DFT results

## CsCl-type LuPd in Pm-3m
revPBE results
unit-cell parameter a: 3.473 Å
experiment: a = 3.415 Å (diffraction)

## tetragonal SrCu<sub>2</sub>O<sub>2</sub> in No. 141, on the r2SCAN structure
DD-r²SCANH with spin-orbit coupling results
calculated E<sub>g</sub>^dir: 3.53 eV
experiment: band gap = 3.3 eV (tetragonal, direct)